First-principles data

Q: What does DFT-r2SCAN give for PdAs₂O₆ (#162)?
A: The lattice constant a is 4.854 Å, the lattice constant c is 4.652 Å, the crystallographic density Dx is 6.161 g/cm³, the mean nearest-neighbor separation is 1.883 Å, the shortest Pd–neighbor distance in the first coordination shell is 2.222 Å and the longest Pd bond length in the first coordination shell is 2.222 Å.
Experiment gives it a = 4.82, c = 4.665 Å (290 K, X-ray powder diffraction).

Task: estimate the DFT-r2SCAN result for YMgAl₄ (#216).
Answer: lattice constant a 7.750 Å, crystallographic density Dx 3.155 g/cm³ and mean nearest-neighbor separation 2.897 Å
Experiment gives YMgAl4 (MgZn2 type, P63/mmc) a density of 3.48 g/cm³ (X-ray density, X-ray diffraction).

Q: What does r2SCAN+D3(BJ) give for C₂H₄Sb₄ (#14) (remark: doubtful)?
A: The lattice constant a is 3.616 Å.

Q: What does HSE06+D3 give for AgCN (#160) (ε_biax = +0.5% in the (112̄0) plane)?
A: The lattice constant a is 6.332 Å, the lattice constant c is 5.264 Å, the crystallographic density Dx is 3.668 g/cm³, the mean nearest-neighbor separation is 1.452 Å, the shortest C–neighbor distance in the first coordination shell is 1.160 Å and the longest C bond length in the first coordination shell is 1.160 Å.
Experimentally, unstrained AgCN (R3m) has a density of 3950 kg/m³, or 3.95 g/cm³ (298 K). Experimentally, unstrained AgCN (trigonal, R3m) has a = 6.005, c = 5.257 Å.

Task: estimate the DFT-HSE06 result for ordered CuGa₂S₃I₀.₅Br₀.₅ (#1) (at p = 4.5 GPa).
Answer: lattice constant a 6.404 Å, unit-cell parameter b 7.292 Å, lattice constant c 7.502 Å, crystallographic density Dx 4.617 g/cm³, mean nearest-neighbor separation 2.274 Å and shortest Ga–neighbor distance in the first coordination shell 2.239 Å

Task: estimate the DFT-r2SCAN result for Mo2GaC MAX phase (P63/mmc).
Answer: lattice constant a 3.063 Å, lattice constant c 13.07 Å, crystallographic density Dx 8.556 g/cm³, mean nearest-neighbor separation 2.275 Å and shortest interatomic distance involving Mo 2.116 Å
Measurements on it find a = 3.01, c = 13.18 Å (powder) and a density of 8.79 g/cm³ (theoretical density from lattice parameters).

Q: What does DFT-r2SCAN give for Cs₂CaCd₂S₄ (#12)?
A: The lattice constant a is 16.05 Å, the unit-cell parameter b is 4.237 Å, the lattice constant c is 8.143 Å, the crystallographic density Dx is 4.150 g/cm³, the mean nearest-neighbor separation is 2.787 Å and the ∠(a, c) of the conventional cell is 107.8 °.

Task: estimate the DFT-r2SCAN result for Zr₄AsSe₅ (#12) (ε_biax = +2.4% in the (001) plane).
Answer: lattice constant a 16.98 Å, unit-cell parameter b 3.908 Å, lattice constant c 7.583 Å, crystallographic density Dx 5.641 g/cm³, mean nearest-neighbor separation 2.711 Å and shortest Zr–neighbor distance in the first coordination shell 2.669 Å

Q: What does DFT-PBEsol give for HfSn₃O₈ (#65) (ε_biax = -0.75% in the (100) plane)?
A: The lattice constant a is 6.781 Å, the unit-cell parameter b is 6.729 Å, the lattice constant c is 6.380 Å, the crystallographic density Dx is 7.560 g/cm³, the mean nearest-neighbor separation is 2.060 Å and the shortest Hf–neighbor distance in the first coordination shell is 2.057 Å.

Q: What does DFT-r2SCAN give for CsCoS2 (Immm) (-2.25% biaxial strain in the (100) plane)?
A: The lattice constant a is 5.431 Å, the unit-cell parameter b is 7.018 Å, the lattice constant c is 11.86 Å, the crystallographic density Dx is 3.761 g/cm³, the mean nearest-neighbor separation is 2.524 Å and the shortest Co–neighbor distance in the first coordination shell is 2.206 Å.

Task: estimate the r2SCAN+rVV10 result for molybdite (MoO₃) (ε_biax = +0.8% in the (010) plane).
Answer: lattice constant a 13.79 Å, unit-cell parameter b 3.678 Å, lattice constant c 3.934 Å, crystallographic density Dx 4.792 g/cm³, mean nearest-neighbor separation 1.759 Å and shortest O–neighbor distance in the first coordination shell 1.675 Å
Experiment gives MoO3 (Pnma) a = 13.86, b = 3.697, c = 3.962 Å (diffraction, on the paper's own axes). Experiment gives unstrained MoO3 (Pnma) a density of 4.632 g/cm³.

Task: estimate the DFT-PBEsol result for PuIn₂ (#65) (ε_biax = +0.75% in the (100) plane) (remark: not the ground state).
Answer: lattice constant a 5.043 Å, unit-cell parameter b 8.885 Å, lattice constant c 3.175 Å, crystallographic density Dx 11.06 g/cm³, mean nearest-neighbor separation 3.004 Å and shortest Pu–neighbor distance in the first coordination shell 3.175 Å

Q: What does r2SCAN+D3(BJ) give for Sc₂Si₄O₁₁ (#2) (+1.6% [100] uniaxial strain)?
A: The lattice constant a is 5.373 Å, the unit-cell parameter b is 5.282 Å, the lattice constant c is 9.800 Å, the crystallographic density Dx is 2.573 g/cm³, the mean nearest-neighbor separation is 1.667 Å and the shortest Sc–neighbor distance in the first coordination shell is 1.818 Å.

Q: What does DFT-r2SCAN give for Ge₆SnSSe₆ (#160)?
A: The lattice constant a is 3.924 Å, the lattice constant c is 75.76 Å, the crystallographic density Dx is 5.228 g/cm³ and the mean nearest-neighbor separation is 2.637 Å.

Task: estimate the DFT-r2SCAN result for cubic TaN (at p = 2.5 GPa).
Answer: lattice constant a 4.386 Å, crystallographic density Dx 15.35 g/cm³, mean nearest-neighbor separation 2.193 Å, shortest N–neighbor distance in the first coordination shell 2.193 Å, longest N bond length in the first coordination shell 2.193 Å and volumetric strain -0.699 %
In experiments on TaN (Fm-3m) at ambient pressure, a = 4.358 Å (powder). In experiments on TaN (δ, fcc, Fm-3m) at ambient pressure, the density is 15.6 g/cm³.

Q: What does DFT-r2SCAN give for MgIrSn₂ (#63) (+3% [001] uniaxial strain)?
A: The lattice constant a is 4.042 Å, the unit-cell parameter b is 9.781 Å, the lattice constant c is 8.361 Å, the crystallographic density Dx is 9.121 g/cm³, the mean nearest-neighbor separation is 2.756 Å and the shortest Ir–neighbor distance in the first coordination shell is 2.738 Å.

Q: What does DFT-r2SCAN give for CdCu₇O₈ (#156) (ε_biax = -1% in the (0001) plane)?
A: The lattice constant a is 3.132 Å, the lattice constant c is 21.88 Å, the crystallographic density Dx is 6.120 g/cm³, the mean nearest-neighbor separation is 1.929 Å, the shortest Cd–neighbor distance in the first coordination shell is 2.162 Å and the longest Cd bond length in the first coordination shell is 2.181 Å.

Task: estimate the DFT-PBE result for Sr2CoGe6 (C2/m).
Answer: lattice constant a 8.110 Å, unit-cell parameter b 8.479 Å, lattice constant c 11.61 Å and ∠(a, c) of the conventional cell 100.1 °

Task: estimate the DFT-r2SCAN result for Sc₄PtNi₂Al (#166) (ε_biax = -1.5% in the (0001) plane).
Answer: lattice constant a 4.504 Å, lattice constant c 23.15 Å, crystallographic density Dx 6.362 g/cm³, mean nearest-neighbor separation 2.719 Å, shortest Sc–neighbor distance in the first coordination shell 2.661 Å and longest Sc bond length in the first coordination shell 3.215 Å

Task: estimate the DFT-r2SCAN result for ordered CdSnAs₀.₅Sb₁.₅ (#5) (ε_biax = -0.75% in the (100) plane).
Answer: lattice constant a 14.28 Å, unit-cell parameter b 6.437 Å, lattice constant c 6.405 Å, crystallographic density Dx 5.666 g/cm³, mean nearest-neighbor separation 2.717 Å and shortest As–neighbor distance in the first coordination shell 2.652 Å

Q: What does DFT-r2SCAN give for CrPd₉Ag₂ (#123) (opposite spins on successive (001) layers)?
A: The lattice constant a is 3.941 Å, the lattice constant c is 11.79 Å, the crystallographic density Dx is 11.11 g/cm³ and the mean nearest-neighbor separation is 2.759 Å.

Task: estimate the DFT-r2SCAN result for MgScPt₄Si₂ (#38).
Answer: lattice constant a 7.005 Å, unit-cell parameter b 3.546 Å, lattice constant c 10.12 Å, crystallographic density Dx 11.96 g/cm³ and mean nearest-neighbor separation 2.528 Å

Task: estimate the DFT-r2SCAN result for TiVO4 (I-4m2) (+1.5% biaxial strain in the (001) plane).
Answer: lattice constant a 3.810 Å, lattice constant c 9.247 Å, crystallographic density Dx 4.029 g/cm³, mean nearest-neighbor separation 1.932 Å, shortest Ti–neighbor distance in the first coordination shell 1.943 Å and longest Ti bond length in the first coordination shell 1.990 Å

Task: estimate the DFT-PBEsol result for HgZn₂S₂Se (#156).
Answer: lattice constant a 3.938 Å, lattice constant c 9.908 Å, crystallographic density Dx 5.922 g/cm³ and mean nearest-neighbor separation 2.387 Å

Q: What does DFT-r2SCAN give for Pt₂NiSi₃ (#160)?
A: The lattice constant a is 3.778 Å, the lattice constant c is 22.35 Å, the crystallographic density Dx is 9.612 g/cm³, the mean nearest-neighbor separation is 2.365 Å, the shortest Pt–neighbor distance in the first coordination shell is 2.342 Å and the longest Pt bond length in the first coordination shell is 2.697 Å.

Q: What does r2SCAN+D3(BJ) give for Cd2Al2S4Se (P-3m1)?
A: The lattice constant a is 3.792 Å, the lattice constant c is 15.61 Å, the crystallographic density Dx is 4.151 g/cm³ and the mean nearest-neighbor separation is 2.377 Å.

Q: What does rev-vdW-DF2 give for PbSnTe₂ (#38)?
A: The lattice constant a is 4.644 Å, the unit-cell parameter b is 4.526 Å, the lattice constant c is 12.49 Å, the crystallographic density Dx is 7.349 g/cm³ and the mean nearest-neighbor separation is 2.995 Å.

Q: What does DFT-PBEsol give for MgMnRh2 (R-3m)?
A: The lattice constant a is 4.271 Å, the lattice constant c is 10.46 Å, the crystallographic density Dx is 8.599 g/cm³ and the mean nearest-neighbor separation is 2.606 Å.

Task: estimate the DFT-r2SCAN result for Ba₄AgAuO₆ (#63) (at p = 15 GPa).
Answer: lattice constant a 13.00 Å, unit-cell parameter b 5.486 Å, lattice constant c 10.69 Å, crystallographic density Dx 8.278 g/cm³, mean nearest-neighbor separation 2.194 Å and shortest O–neighbor distance in the first coordination shell 1.982 Å
Experimentally, Ba4AgAuO6 (Cmcm) has a = 13.275, b = 5.782, c = 11.396 Å (diffraction, on the paper's own axes).

Q: What does HSE06+D3 give for CBrN (Pmmn) (-0.8% biaxial strain in the (010) plane)?
A: The lattice constant a is 4.109 Å, the unit-cell parameter b is 6.088 Å, the lattice constant c is 5.694 Å, the crystallographic density Dx is 2.470 g/cm³, the mean nearest-neighbor separation is 1.363 Å and the shortest N–neighbor distance in the first coordination shell is 1.156 Å.
Experimentally, unstrained CBrN (Pmmn) has a density of 2.01 g/cm³ (291 K).

Task: estimate the r2SCAN+D3(BJ) result for SeO2 (P42/mbc).
Answer: lattice constant a 8.289 Å, lattice constant c 5.069 Å, crystallographic density Dx 4.232 g/cm³, mean nearest-neighbor separation 1.695 Å, shortest Se–neighbor distance in the first coordination shell 1.639 Å and longest Se bond length in the first coordination shell 1.807 Å
Experiment gives it a = 8.35, c = 5.08 Å (selenolite, 299 K, X-ray diffraction) and a density of 4.161 g/cm³ (selenolite, tetragonal, 299 K, X-ray diffraction).

Q: What does rev-vdW-DF2 give for Ge₂O₃ (#148)?
A: The lattice constant a is 4.909 Å, the lattice constant c is 19.66 Å, the crystallographic density Dx is 4.693 g/cm³ and the mean nearest-neighbor separation is 1.925 Å.